Q: What does rigid-ion Morse (force field) give for trigonal Mg2ZnO3 [P-3m1, trigonal] ((0001) in-plane biaxial strain of -0.75%)?
A: The elastic strain energy is 1.214 meV per atom and the mean biaxial stress (tension positive) is -2.801 GPa.

Task: estimate the PET-OMAD-S (machine-learned potential) result for monoclinic InGa3Al2N6 [Cm, monoclinic] (remark: without LO-TO splitting).
Answer: highest optical phonon frequency at Γ 749 cm-1

Q: What does GGA-PBE give for monoclinic MgCdZn2Te4 [Pm, monoclinic]?
A: The directional harmonic mean hole mass ⟨1/mh*⟩⁻¹ is 0.222 m_e.

Task: estimate the HSE result for orthorhombic SnSO5 [Pnma, orthorhombic].
Answer: computed energy gap 2.02 eV

Task: estimate the LDA+U result for monoclinic MnBr2 [C2/m, monoclinic] ((001) in-plane biaxial strain of +1.6%).
Answer: computed energy gap 3.21 eV
Measurements on MnBr2 (P-3m1) find a band gap of 5.1 eV (film, 2 layers, 1.7 K, scanning tunnelling spectroscopy).

Task: estimate the LAK result for Fe7Co [Im-3m].
Answer: formation energy per atom -0.06 eV per atom

Q: What does SevenNet-l3i5+D3(BJ) (machine-learned potential) give for hexagonal B2NP [P-6m2, hexagonal] (P = 6 GPa)?
A: The mean atomic volume is 10.7 Å3/atom.

Q: What does DFT-LDA give for α-PtO2 [P-3m1, trigonal] ((0001) in-plane biaxial strain of +3.6%)?
A: The lowest optical phonon frequency at Γ (imaginary shown as negative) is 492.2 cm-1.

Task: estimate the GGA-PBE result for tetragonal LaNi2As2 [P4/nmm, tetragonal] ((001) biaxial strain, ε∥ = -3.6%, ε⊥ = 0).
Answer: density of states within about 0.2 eV of the Fermi energy 0.442 states/eV per atom and mean biaxial stress (tension positive) -10.92 GPa

Q: What does PET-OMAD-S+D3(BJ) (machine-learned potential) give for empressite (AgTe) (remark: doubtful: it relaxed to a cell whose proportions differ from the given one's by over 8%)?
A: The mean atomic volume is 23.0 Å3/atom.
When it is measured, the volume is 25.74 Å³/atom (diffraction).

Q: What does GGA-PBEsol give for monoclinic PdNi3Ge2Si2 [Pm, monoclinic] ((001) in-plane biaxial strain of -1.5%)?
A: The mean atomic volume is 13.0 Å3/atom.

Task: estimate the GW (G0W0@PBE) result for monoclinic Sc2GeSiO7 [Cm, monoclinic].
Answer: computed energy gap 7.08 eV

Task: estimate the AM05 result for orthorhombic BaYO3 [Imma, orthorhombic].
Answer: lowest optical phonon frequency at Γ (imaginary shown as negative) 55.64 cm-1

Q: What does SevenNet-0 (machine-learned potential) give for NaSnO3 [P4mm]?
A: The mean atomic volume is 15.4 Å3/atom.

Task: estimate the MACE-MPA-0 (machine-learned potential) result for tetragonal KYNb2O6 [P4/mmm, tetragonal].
Answer: formation energy per atom -2.71 eV per atom

Q: What does GW (G0W0@PBE) give for BiSbO4 [Cmmm] (+2.4% uniaxial strain along [001])?
A: The computed energy gap is 1.50 eV.